Calculated properties

Compound, Symmetry, Functional, Result, measured
KLaTe2, R-3m, DFT-PBE, calculated minimum direct band gap 2.18 eV, -
GaO2Y, R3m, r²SCANh, calculated minimum direct band gap 3.00 eV; ρ 4.63 g/cc; ΔE vs. competing phases 488 meV per atom, -
Ba3N2OZn, P4/mmm, DFT-HSE06, calculated minimum direct band gap 1.31 eV; ρ 5.61 g/cc; ΔE vs. competing phases 10 meV per atom, -
sodium tetrathiovanadate (Na3VS4), I-43m, DFT-HSE06, calculated minimum direct band gap 1.98 eV, "Na3VS4 (P-421c): optical gap 2.1 eV (roughly, at an unstated temperature, by diffuse reflectance, on a powder)"
BaHgTe2, Pnma, DFT-HSE06, calculated minimum direct band gap 1.50 eV, -
zinc fluoroborate (Zn(BF4)2), P-3, DFT-HSE06, calculated minimum direct band gap 9.30 eV, -
Mn2SbTeTl, I4mm, DFT-HSE06, calculated minimum direct band gap 1.70 eV; ρ 6.14 g/cc, -
GdAlWO6, Pna21, DFT-HSE06, calculated minimum direct band gap 5.01 eV; ρ 7.65 g/cc, -
rubidium hexachloroantimonate(V) (RbSbCl6), P42/mcm, DFT-PBE, calculated minimum direct band gap 1.70 eV, -
ClFeHO, C2/m, r²SCAN+rVV10, calculated minimum direct band gap 1.12 eV, -
mercury(II) hydride (HgH2), Cmc21, DFT-HSE06, calculated minimum direct band gap 4.15 eV, -
In2P2Sr, P63/mmc, DFT-HSE06, calculated minimum direct band gap 1.02 eV, -